compound & space group & case & theory & remark & result & lab value \\
\hline
W$_2$CoNi & Pmmm & biaxially strained by +2.25% in the (001) plane & PBE & - & density of states within about 0.2 eV of the Fermi energy 0.767 states/eV per atom; ⟨v$_F$⟩ 3.597 10⁵ m/s; elastic strain energy 21.65 meV/atom; average in-plane stress (tensile positive) 11.55 GPa & - \\
MgZn5O6 & P3m1 & +1.6% biaxial strain in the (10-10) plane & GLLB-SC & - & orientationally averaged effective hole mass (harmonic average) 0.915 m0 & - \\
B20 CoSi & - & biaxially strained by -1.5% in the (001) plane & PET-OMat-S+D3(BJ) (machine-learned potential) & without LO-TO splitting & highest-frequency Γ mode without LO–TO splitting 472 cm^-1 & unstrained CoSi (B20 cubic, P213): highest zone-centre phonon = 423.4 cm⁻¹ (single crystal, 40 K, inelastic neutron scattering) \\
CaMgSi & Pnma & +2.4% uniaxial strain along [001], other dimensions held & AM05 & - & calculated energy band gap 0.00 eV & unstrained CaMgSi (Pnma): band gap = 0.26 eV (photoemission) \\
Zr$_3$Nb$_2$WN$_6$ & Cmmm & - & PBE & doubtful: it includes the strain energy of another functional's geometry & ΔE$_f$ -1.16 eV/atom & - \\
PtCuSn$_2$ & P$\bar{3}$m1 & - & PET-OMat-S (machine-learned potential) & - & modulus of rigidity (Hill average) 23.02 GPa; Hill-averaged Young's modulus 64.07 GPa; elastic constant C$_{11}$ 114.6 GPa; elastic constant C$_{12}$ 93.05 GPa; elastic constant C$_{13}$ 75.97 GPa; elastic constant C$_{33}$ 170.5 GPa & - \\
ordered Sn$_{0.375}$Ge$_{0.375}$Si$_{0.25}$ & P3m1 & - & PBEsol & - & lowest ω$_{opt}$(Γ) (< 0 if imaginary) 35.84 cm^-1 & - \\
LiBTe$_2$ & R3m & - & PBE & - & ρ 4.766 g/cm^3; average nearest-neighbor distance 2.338 angstrom; lattice parameter along the a axis 3.905 angstrom; length of lattice vector c 21.60 angstrom; d$_{avg}$ (Te site to first-shell neighbours) 2.373 angstrom & - \\
InCu$_3$O$_2$ & R$\bar{3}$m & biaxially strained by +0.8% in the (0001) plane & PET-OMAD-S (machine-learned potential) & - & elastic strain energy 0.336 meV/atom; average in-plane stress (tensile positive) 0.429 GPa & - \\
VPtSi & F$\bar{4}$3m & - & LDA & - & magnetization M 0.32 μB/atom & - \\
ordered Sn$_{0.125}$Ge$_{0.125}$Si$_{0.75}$ & P$\bar{4}$2m & uniaxially strained by +0.75% along [110] & PBE & - & lowest ω$_{opt}$(Γ) (< 0 if imaginary) 84.22 cm^-1 & - \\
Ca$_2$SrTi$_3$O$_9$ & Amm2 & -4.5% [100] uniaxial strain, lateral dimensions fixed & PBEsol & - & electron effective mass 0.62 m0 & - \\
Hg$_2$CdTe$_3$ & C2 & biaxially strained by +2.4% in the (001) plane, cell otherwise fixed & HSE06@PBE & - & calculated minimum direct band gap 1.295 eV & - \\
Sr$_3$SiS & P3m1 & - & r2SCAN & - & ΔE$_f$ -0.91 eV/atom & - \\
InAlO$_3$ & P6$_3$/mmc & - & PET-OMat-S (machine-learned potential) & - & cell volume per atom 11.2 Å³ per atom & - \\
MgYGaSnN$_4$ & Pm & fixed MgInGaSnN$_4$ cell & PBE0 & - & calculated minimum direct band gap 2.977 eV & - \\
PbGe$_7$ & Amm2 & - & GFN1-xTB (tight binding) & without LO-TO splitting & highest-frequency Γ mode without LO–TO splitting 227 cm^-1 & - \\
SiO$_2$ & P6$_3$22 & pressurized to 8 GPa & BLYP & - & cell volume per atom 14.2 Å³ per atom & SiO2 (P3221) at ambient pressure: volume = 13.03 Å³/atom (diffraction) \\
YAl$_7$N$_8$ & P4/mmm & - & PBEsol & - & calculated minimum direct band gap 0.298 eV & - \\
LaScO$_3$ & C2/m & - & r2SCAN & - & electron effective mass 1.05 m0 & - \\
ZrTiWSi$_6$ & P2 & biaxially strained by +1.5% in the (001) plane, cell otherwise fixed & LAK & - & density of states within about 0.2 eV of the Fermi energy 0.240 states/eV per atom & - \\
ordered Li$_{0.8}$Na$_{0.2}$F & I4/mmm & - & vdW-DF-cx & doubtful & orientationally averaged effective hole mass (harmonic average) 2.381 m0 & - \\
ordered Ga$_{0.5}$In$_{0.5}$N & R3m & - & PBEsol & - & ρ 6.582 g/cm^3; average nearest-neighbor distance 1.992 angstrom; lattice parameter along the a axis 3.350 angstrom; length of lattice vector c 16.55 angstrom; mean In-site bond distance (CN = 4) 2.122 angstrom & - \\
Cs$_2$Ag$_3$CrO$_4$ & Ibam & - & r2SCAN & - & largest atomic spin magnetic moment 1.850 Bohr magnetons & - \\